Ba2Sr2Ir2O9 (P-3m1) by HSE06 → theoretical band gap 0.00 eV
NiSe2 (I41/amd) by r2SCAN → theoretical band gap 0.00 eV
Pd2In(010) surface (Pnma), 10.4 Å slab by MS-B86bl → theoretical band gap 0.00 eV
TaPt2Ni (Pmmn) by optB86b-vdW → theoretical band gap 0.00 eV
Ag2N2C2SO (Pm) by MS0 → theoretical band gap 2.18 eV
Sr3Pt4Ge2(110) surface (C2/m), 7.9 Å slab by HSE06 → theoretical band gap 0.00 eV
IrSiTe(010) surface (P21/c), 12.5 Å slab by HSE06 → theoretical band gap 0.62 eV
BaLaNO(11-20) surface (R3m), 9.4 Å slab by HISS → theoretical band gap 1.81 eV
Mo5Ir4Rh(110) surface (P4/mmm), 5.8 Å slab by PBEsol → theoretical band gap 0.00 eV
double perovskite Ba2ScTaO6 (Fm-3m) by HLE16 → theoretical band gap 3.20 eV; vs lab value: band gap = 4.66 eV (powder, diffuse reflectance)
Ba2SrCa (P4mm), (110) surface, 10.1 Å film by WC → theoretical band gap 0.00 eV
CuPS (Pnma) by LDA → theoretical band gap 0.00 eV
La3InGe(110) surface (Fmmm), 11.6 Å slab by PBEsol → theoretical band gap 0.00 eV
ScBiSe(110) surface (P4/nmm), 10.8 Å slab by TM → theoretical band gap 0.00 eV
Mg3SSe2(010) surface (Immm), 10.7 Å slab by HSE06 → theoretical band gap 2.96 eV
Y2Ir3Rh (R-3m) by SOGGA11 → theoretical band gap 0.00 eV
KGdS2(11-20) surface (R-3m), 4.0 Å slab by HSE06 → theoretical band gap 3.78 eV; vs lab value: KGdS2 (R-3m): band gap = 3.76 eV (doped, band edge in photoluminescence excitation)
Nb2Ni(101) surface (I4/mcm), 11.4 Å slab by LDA → theoretical band gap 0.00 eV
WPd3Cu2 (P4/mmm), (110) surface, 5.9 Å film by PBEsol+DMFT → theoretical band gap 0.00 eV
TiIrCoAl(110) surface (P4mm), 10.6 Å slab by HSE03 → theoretical band gap 0.00 eV
Zn5HgSe6 (P1) by HSE06+D3(BJ) → theoretical band gap 1.25 eV
CdZn4STe4 (Cm) by r2SCAN → theoretical band gap 0.68 eV
W4Mo3 (C2/m), (001) surface, 5.2 Å film by HSE06 → theoretical band gap 0.00 eV
MgZnO2(100) surface (P-4m2), 14.6 Å slab by HSE06 → theoretical band gap 3.48 eV; vs lab value: MgZnO2 (alloy, P63mc): band gap = 4.5 eV (film)